First-principles data

## Pb2HfTiO6 in Fm-3m, #225, -1% (001) biaxial strain
r2SCAN meta-GGA results
mean atomic volume: 13 Å3/atom

## CeScSi-type GdTiGe, -2% (001) biaxial strain
PET-OMat-S (machine-learned potential) results
mean atomic volume: 21 Å3/atom
experiment: unstrained GdTiGe (I4/mmm): volume = 21.28 Å³/atom (diffraction)

## ordered Ge0.75Si0.25 in R3m, #160
r2SCAN meta-GGA results
mean atomic volume: 22 Å3/atom

## SrZrSi2 in Amm2, +0.5% biaxial strain in the (001) plane
DFT (PBEsol) results
mean atomic volume: 22 Å3/atom

## Ni3Cu3Sn2 in R3m
MACE-MPA-0 (machine-learned potential) results
mean atomic volume: 14 Å3/atom

## Li2GeMoO6 in R-3
WC results
mean atomic volume: 10 Å3/atom

## GeSn2N4 in I-42d
r²SCAN+rVV10 results
mean atomic volume: 13 Å3/atom

## MoSTe in R3m, #160, -1.6% (0001) biaxial strain
DFT-LDA results
mean atomic volume: 20 Å3/atom